Compound & Space group & System & Method & Remark & Highest Γ-point phonon frequency [1/cm] & measured \\
\hline
orthorhombic titanium platinum gallium boride Ti$_{3}$Pt$_{3}$Ga$_{2}$B & Amm2 & - & PET-OMat-S (machine-learned potential) & without LO-TO splitting & 459 & - \\
Sn2Ge3Pb3 & Pm & - & SevenNet-0 (machine-learned potential) & without LO-TO splitting & 190 & - \\
trigonal indium gallium aluminum arsenide In$_{3}$Ga$_{2}$AlAs$_{6}$ & P3m1 & - & GFN1-xTB (tight binding) & without LO-TO splitting & 319 & - \\
orthorhombic gallium aluminum phosphide GaAlP$_{2}$ & Pmn2$_{1}$ & ε$_{biax}$ = -3% in the (001) plane & GGA-PBEsol & without LO-TO splitting & 465 & - \\
indium sulfide InS & - & 2D form, uniaxial strain ε$_{yy}$ = +0.75%, y in-plane and ⊥ shortest lattice vector & GGA-PBE & without LO-TO splitting & 277 & - \\
PbSi3C2Ge2 & Cmm2 & - & PET-MAD-S 1.6 (machine-learned potential) & without LO-TO splitting & 748 & - \\
Sn3Se2Te & P-3m1 & +0.75% biaxial strain in the (0001) plane & GGA-PBEsol & without LO-TO splitting & 150 & - \\
hexagonal Ca$_{2}$H$_{3}$NO$_{6}$ & P$\bar{6}$2m & - & r²SCAN & without LO-TO splitting & 3832 & - \\
hexagonal titanium sulfide TiS$_{2}$ & P6$_{3}$/mmc & - & rVV10 & without LO-TO splitting & 371 & - \\
orthorhombic scandium gallium nitride Sc$_{6}$GaN$_{7}$ & Immm & - & SevenNet-l3i5 (machine-learned potential) & without LO-TO splitting & 632 & - \\
cubic calcium osmium gallium oxide Ca$_{2}$OsGaO$_{6}$ & Fm$\bar{3}$m & - & GGA-PBEsol & not the ground state; without LO-TO splitting & 888 & - \\
MgCu4S5 & R3m & - & MACE-MPA-0 (machine-learned potential) & without LO-TO splitting & 343 & - \\
orthorhombic SiGe$_{3}$O$_{8}$ & Immm & - & GGA-PBEsol & without LO-TO splitting & 847 & - \\
CdHg4ZnTe6 & Cm & - & PET-OMat-S (machine-learned potential) & without LO-TO splitting & 152 & - \\
NbW & Cmmm & -1.5% uniaxial strain along [010] & GGA-PBE & without LO-TO splitting & 224 & - \\
ScTeCl & - & 2D form & r²SCAN & without LO-TO splitting & 300 & - \\
orthorhombic sodium oxide NaO & Immm & - & GGA-PBE & without LO-TO splitting & 825 & NaO (P-62m): highest zone-centre phonon = 794 cm⁻¹ (powder, Raman) \\
tetragonal Rb$_{2}$Mg$_{2}$SbBi & P4mm & - & PET-MAD-S 1.6 (machine-learned potential) & without LO-TO splitting & 254 & - \\
rhombohedral sodium bismuth zirconium oxide NaBiZr$_{2}$O$_{6}$ & R3 & ε$_{biax}$ = -1% in the (10$\bar{1}$0) plane & r²SCAN & without LO-TO splitting & 782 & - \\
hexagonal Al$_{2}$SeS & P$\bar{6}$m2 & - & PET-OMAD-S+D3(BJ) (machine-learned potential) & without LO-TO splitting & 469 & - \\
Ga2SeS & - & sheet, +3% biaxial strain in its plane & GGA-PBEsol & without LO-TO splitting & 326 & - \\
rock-salt ZnO & - & uniaxial [110] strain of +2% & SevenNet-l3i5+D3(BJ) (machine-learned potential) & without LO-TO splitting & 253 & ZnO (P63mc): highest zone-centre phonon = 552 cm⁻¹ (the silent B1 mode, at 10 K, by inelastic neutron scattering, on a single crystal) \\
tetragonal magnesium zinc oxide MgZnO$_{2}$ & P$\bar{4}$m2 & +2% equibiaxial strain in (001), other strain components zero & GGA-PBE & without LO-TO splitting & 482 & - \\
orthorhombic lead zirconium titanium oxide Pb$_{2}$ZrTiO$_{6}$ & Pmm2 & - & GGA-PBE & without LO-TO splitting & 718 & - \\